Calculated properties

Calculations on hexagonal SnMoS$_{4}$ (P$\bar{6}$m2) with PBE+D3(BJ) (remark: doubtful: the gap is so narrow that the bands may be crossed or inverted) yield a computed electronic band gap of 0.1 eV.
With r2SCAN, we obtain for 15R-SiC (R3m) (under biaxial strain of +1% in the (0001) plane) a volume of 11 Å3/atom. Experimentally, unstrained SiC (P3m1) has a volume of 10.35 Å³/atom (diffraction).
Calculations on orthorhombic NaSbO$_{3}$ (Cmcm) with MACE-MPA-0 (machine-learned potential) yield a formation energy from the elements of -1.7 eV/atom.
Calculations on wurtzite GaN (P6$_{3}$mc) (lattice parameters set to AlN values) with PBE yield a bulk modulus of 260 GPa. In the lab, unstrained GaN (wurtzite, P63mc) shows a bulk modulus of 207 GPa (single crystal, X-ray diffraction).
With rSCAN, we obtain for orthorhombic RbNbO$_{3}$ (Amm2) (lattice parameters set to KNbO$_{3}$ values) a computed minimum direct band gap of 3.227 eV.
Calculations on hexagonal Mo$_{3}$Ni$_{3}$Ge$_{2}$Si (P$\bar{6}$) with PBE yield an electronic DOS in a window of about ±0.2 eV centered on the Fermi energy of 0.837 states/eV per atom.
With PBE, we obtain for rhombohedral Sb$_{4}$AlP$_{5}$ (R3m) a formation energy from the elements of 0.1 eV/atom.
Calculations on MgCd2ZnSe4 (I-4) with PET-OMat-S (machine-learned potential) yield a lowest optical phonon frequency at Γ (imaginary shown as negative) of 52.23 cm^-1.
With MACE-MPA-0 (machine-learned potential), we obtain for cubic VZr (Pm$\bar{3}$m) (uniaxially strained by -1.2% along [001]) a strain energy per atom of 0.735 meV atom⁻¹ and a uniaxial stress σ (positive in tension) of -1.054 GPa.
Calculations on orthorhombic CsAuLiCl$_{3}$ (Ama2) with PBE yield a volume of 31 Å3/atom.
Calculations on orthorhombic AgAuSn$_{8}$ (C222) with WC yield a formation energy from the elements of -0.1 eV/atom.
With optB88-vdW, we obtain for hexagonal TiMoS$_{4}$ (P$\bar{6}$m2) (pressurized to 6 GPa) a DOS at E$_{F}$ of 0.308 states/eV per atom.